{"formula": "alpha-CuSCN", "xc": "SCAN", "E_f [eV per atom]": 0.15}
{"formula": "K2Mg(CO3)2", "sg": "R-3m, #166", "xc": "r2SCAN0", "stiffness matrix element C33 [GPa]": 65.8, "stiffness matrix element C44 [GPa]": 11.0, "stiffness matrix element C66 [GPa]": 64.4}
{"formula": "chalcopyrite AgGaS2", "xc": "PBE+D3", "longitudinal velocity of sound [km s⁻¹]": 4.44, "speed of sound (shear) [km s⁻¹]": 1.99, "Debye characteristic temperature [K]": 239, "experimental value": "Debye temperature 255 K"}
{"formula": "nickelphosphide (Ni3P)", "xc": "HSE06+D3", "E_f [eV per atom]": -0.58, "experimental value": "formation enthalpy -210 kJ/mol (298 K, thermochemical tables)"}
{"formula": "Sc3CrO6", "sg": "R-3, #148", "xc": "hybrid DFT (HSE06)", "E_f [eV per atom]": -3.40}
{"formula": "omeiite (OsAs2)", "case": "using the r²SCAN-relaxed structure", "xc": "r2SCAN0", "calculated minimum direct energy gap [eV]": 2.40}
{"formula": "Sc2Al", "sg": "P6_3/mmc, #194", "xc": "r2SCAN+rVV10", "lattice parameter a [Å]": 4.879, "c lattice constant [Å]": 6.149, "experimental value": "a = 4.888, c = 6.166 Å (Ni2In type, powder, X-ray diffraction)"}
{"formula": "defect chalcopyrite ZnGa2Se4", "sg": "I-4", "xc": "DFT (r2SCAN)", "atomic volume [Å^3/atom]": 24.2}